Compound & Symmetry & Case & Method & Remark & Result & experiment \\
\hline
BiSbSe$_{2}$Te & - & 2D sheet & GGA-PBEsol & - & mean distance to the nearest neighbour 2.916 Å; height between the outermost atoms 7.001 Å; lattice constant a 4.130 Å; mean distance from the Bi site to its 6 nearest neighbours 2.953 Å & - \\
ordered Sn$_{0.25}$Si$_{0.75}$ & C2/m & - & LDA & - & density of states within about 0.2 eV of the Fermi level 0.203 states/eV per atom & - \\
ordered Mg$_{0.5}$Hg$_{0.5}$Se & P-4m2 & using the CdHgSe$_{2}$ cell parameters & r²SCAN & - & theoretical band gap 0.88 eV & - \\
CuO & P4$_{2}$/mmc & ε_[110] = -2%, uniaxial & PET-MAD-S 1.6 (machine-learned potential) & - & volume 10.7 Å³ per atom & unstrained CuO (C2/c): volume 10.13 Å³/atom (diffraction) \\
Co2PF & R-3m & at 4 GPa & GGA-PBEsol & - & change in volume -2.158 % & - \\
rhombohedral BaTiO$_{3}$ & - & - & GGA-PBE & without LO-TO splitting & highest zone-center phonon frequency 541 cm⁻¹ & highest zone-centre phonon 522 cm⁻¹ (single crystal, Raman scattering) \\
SnWO5 & Pm & +1.5% biaxial strain in the (001) plane & HSE06@PBE & - & theoretical smallest direct gap 2.621 eV & - \\
ordered Ge$_{0.75}$Si$_{0.25}$ & R3m & - & GGA-PBEsol & without LO-TO splitting & highest zone-center phonon frequency 392 cm⁻¹ & - \\
InGaSb2N4 & P3m1 & on the lattice of InGaAl2N4 & GGA-PBEsol & - & mean distance to the nearest neighbour 1.928 Å; mean distance from the Sb site to its 4 nearest neighbours 2.081 Å & - \\
cubic CsPbCl$_{3}$ & - & (001)-plane biaxial strain: -0.8% & SevenNet-0 (machine-learned potential) & - & energy relative to the unstrained cell 0.821 meV/atom; mean in-plane stress, positive in tension -0.438 GPa & - \\
AuSn$_{8}$Sb & C222 & - & r2SCAN+rVV10 & doubtful: it includes the strain energy of another functional's geometry & formation energy 0.09 eV per atom & - \\
Pb$_{7}$Bi$_{4}$Se$_{13}$ & C2/m & - & GGA-PBEsol & - & volume 28.5 Å³ per atom & volume 28.43 Å³/atom (100 K, diffraction) \\